DFT results

At the SevenNet-l3i5 (machine-learned potential) level, rhombohedral TiLa<sub>2</sub>CaO<sub>6</sub> in R3, no. 146 shows an atomic volume of 14.1 Å3/atom.

According to HSE06, orthorhombic SnPt<sub>2</sub>Y<sub>2</sub> in Immm, no. 71 has a formation energy of -1.25 eV atom⁻¹.

At the PBEsol level, triclinic V<sub>5</sub>NbHf<sub>2</sub>S<sub>12</sub> in P1, no. 1 (under biaxial strain of +3.6% in the (001) plane) shows a min. optical phonon freq. at Γ (imag. as negative) of 59.15 1/cm.

At the rVV10 level, monoclinic Ti<sub>2</sub>SnS<sub>2</sub>Se<sub>4</sub> in C2, no. 5 shows a formation energy of -0.86 eV atom⁻¹.

According to rVV10, monoclinic TiSnO<sub>3</sub> in P2<sub>1</sub>/m, no. 11 has a B<sub>0</sub> of 46 GPa. Measurements on TiSnO3 (R-3) find a bulk modulus of 23 GPa (synchrotron powder diffraction in a diamond anvil cell to 19 GPa).

At the PBEsol+DMFT level, CaPdPtGa2 in I-4m2 (on the lattice of CaPdCuGa2) shows a maximum PM-phase persistent d-shell moment of 0.000 μ_B, a max. d-shell μ<sub>inst</sub> of 0.679 μ_B and a quasiparticle mass renormalisation of 1.005.

At the MS2 level, monoclinic SnSr<sub>2</sub>F<sub>8</sub> in C2/m, no. 12 shows an electron effective mass m* of 0.73 m0.

At the PET-MAD-S 1.6 (machine-learned potential) level, Ti2CAs in R3m shows a B<sub>0</sub> of 158 GPa.

According to r2SCAN+rVV10, trigonal Ti<sub>2</sub>WTaS<sub>8</sub> in P3m1, no. 156 has a computed bandgap of 0.00 eV.

According to LDA, Ag2Al in Cmmm (remark: without LO-TO splitting) has a highest optical phonon frequency at Γ of 250 1/cm.

At the PBEsol level, half-Heusler NiZnSb shows an intrinsic resistivity at 300 K of 7.7 uOhm cm.

At the PBEsol level, rhombohedral Ni<sub>2</sub>PdCo in R3m, no. 160 (biaxially strained by +2.4% in the (0001) plane, cell otherwise fixed) shows a magnetic moment of 0.88 μB per atom.